According to PBE+D4, a nanosheet of BiTeI (space group P3m1) (1 monolayer) has a calculated smallest direct gap of 2.001 eV. As measured, bulk BiTeI (P-3m1) has a band gap of 0.38 eV.
At the revPBE level, LaLuO3(11-20) surface (space group P3m1) (3.8 Å slab) shows a calculated smallest direct gap of 3.481 eV. In experiments on bulk LaLuO3 (perovskite, Pnma), the optical gap is 5.6 eV.
According to HSEsol, Al6C3SeS2(10-10) surface (space group P31m) (10.4 Å slab) has a calculated smallest direct gap of 2.321 eV.
According to DFT-PBEsol, CaMg2Bi2 (space group P-3m1) has a calculated smallest direct gap of 0.506 eV.
According to r2SCAN+D3(BJ), a nanosheet of PbHgTe2 (space group R3m) (2 monolayers) has a calculated smallest direct gap of 0.656 eV.
According to DFT-HSE06, ordered PbS0.2Se0.8 (space group Immm) has a calculated smallest direct gap of 0.899 eV.
At the HSE06@PBE level, NaSb(001) surface (space group P21/c) (5.5 Å slab) shows a calculated smallest direct gap of 1.692 eV. When bulk NaSb (monoclinic, P21/c) is measured, the band gap is 0.8 eV (approximate).
According to HSE06@PBE, rock salt YN(001) surface (space group Fm-3m) (14.6 Å slab) has a calculated smallest direct gap of 1.327 eV. In the lab, bulk YN (Fm-3m) shows a smallest direct gap of 1.45 eV (powder, optical absorption edge).
According to PBE+D4, Sr2AgAuBi2(11-20) surface (space group P-6m2) (9.8 Å slab) has a calculated smallest direct gap of 0.256 eV.
At the PBE+D3 level, ilmenite-type MgSnO3 (space group R-3) shows a calculated smallest direct gap of 3.106 eV.
At the HSE06@PBE level, the (11-20) surface of AlGaO3 (space group R3c) (7.3 Å film) shows a calculated smallest direct gap of 4.100 eV. Experimentally, AlGaO3 (alloy, R-3c) has a band gap of 6.45 eV (film, XPS energy-loss onset).
According to HSE06@PBE, K4HgP2(11-20) surface (space group R-3m) (11.2 Å slab) has a calculated smallest direct gap of 1.235 eV.
At the HSE06@PBE level, a nanosheet of SnPtS2Se2 (space group Pm) (2 monolayers) shows a calculated smallest direct gap of 1.748 eV.
At the DFT-HSE06 level, ordered Na0.5Li2.5P(11-20) surface (space group P3m1) (10.8 Å slab) shows a calculated smallest direct gap of 1.837 eV.
At the DFT-PBE level, the (110) surface of zinc-blende HfC (space group F-43m) (3.6 Å film) shows a calculated smallest direct gap of 0.664 eV.
At the HSE06@PBE level, a sheet of InGa5Se6 (space group Cm) (2 layers) shows a calculated smallest direct gap of 2.210 eV.
At the HSE06@PBE level, a nanosheet of MgSn5O6 (space group Pm) (2 monolayers) shows a calculated smallest direct gap of 2.382 eV.
At the PBE0@PBE level, BPS4 (space group I-4) shows a calculated smallest direct gap of 4.217 eV. As measured, BPS4 (alloy, Ibam) has a band gap of 3.3 eV (UV-vis-NIR spectroscopy).
According to HSE06@PBE, orthorhombic tridymite (SiO2) (space group C2221) has a calculated smallest direct gap of 7.428 eV. In experiments on SiO2 (P42/mnm), the optical gap is 8.75 eV (single crystal, 290 K, optical absorption threshold).
According to DFT-PBE, PbF2(111) surface (space group Fm-3m) (13.8 Å slab) has a calculated smallest direct gap of 4.316 eV. When bulk PbF2 (CaF2 type, Fm-3m) is measured, the band gap is 5.0 eV (approximate).
According to DFT-HSE06, CaF2 (space group Fm-3m) has a calculated smallest direct gap of 9.762 eV. In experiments on it, the smallest direct gap is 12.1 eV (far-UV reflectance).
At the vdW-DF-C09 level, the (100) surface of CaLaAlO4 (space group I4mm) (7.4 Å film) shows a calculated smallest direct gap of 3.678 eV.
At the HSE03 level, thenardite (Na2SO4) (space group Fddd) shows a calculated smallest direct gap of 6.766 eV.
According to HSE06@PBE, a nanosheet of ordered W0.5Mo0.5S2 (space group Pmma) (2 monolayers) has a calculated smallest direct gap of 2.194 eV. When bulk W0.5Mo0.5S2 (alloy, 2H, P63/mmc) is measured, the smallest direct gap is 1.94 eV (80 K, reflectance spectroscopy).